| Formula | Symmetry | Method | Volume [Å³ per atom] | measured |
|---|---|---|---|---|
| monoclinic Sr<sub>2</sub>Cu(PO<sub>4</sub>)<sub>2</sub> | C2/m | r2SCAN+U | 14.2 | - |
| tetragonal Tl<sub>5</sub>In<sub>3</sub>Se<sub>8</sub> | P-42m | r2SCAN+rVV10 | 28.0 | - |
| triclinic NH<sub>4</sub>NiMoSe<sub>4</sub> | P1 | r2SCAN+rVV10 | 16.9 | - |
| tetragonal WMnPd<sub>6</sub> | P4/mmm | r²SCAN | 14.9 | - |
| orthorhombic LaTa<sub>4</sub>N<sub>6</sub> | Cmcm | r²SCAN | 11.7 | - |
| monoclinic Na<sub>3</sub>Mn<sub>2</sub>ZrTe<sub>6</sub> | C2/m | r2SCAN+rVV10 | 27.7 | - |
| monoclinic C<sub>4</sub>H<sub>9</sub>NO<sub>4</sub>S | Pc | r2SCAN+rVV10 | 9.2 | volume = 9.66 Å³/atom (133 K, diffraction) |
| orthorhombic TlBa<sub>2</sub>FeO<sub>5</sub> | Cmc2<sub>1</sub> | r2SCAN+U | 16.4 | - |
| CeHgF6 | No. 225 | r²SCAN | 22.0 | - |
| orthorhombic Cs<sub>3</sub>Au<sub>2</sub>F | Cmcm | r²SCAN | 39.8 | - |
| orthorhombic Ti<sub>9</sub>Se<sub>2</sub> | Pbam | r²SCAN | 16.7 | - |
| hexagonal La<sub>23</sub>Mg<sub>4</sub>Rh<sub>7</sub> | P6<sub>3</sub>mc | r²SCAN | 30.7 | - |
| monoclinic Ni<sub>5</sub>Pt<sub>7</sub> | Pm | r²SCAN | 13.7 | - |
| monoclinic VCl<sub>2</sub>F<sub>2</sub> | P2/c | r2SCAN+U+rVV10 | 19.0 | - |
| monoclinic La<sub>4</sub>Rh<sub>2</sub>Cu | Cm | r²SCAN | 27.5 | - |
| rhombohedral Cu<sub>3</sub>NpBr<sub>8</sub> | R-3m | r2SCAN+rVV10 | 26.2 | - |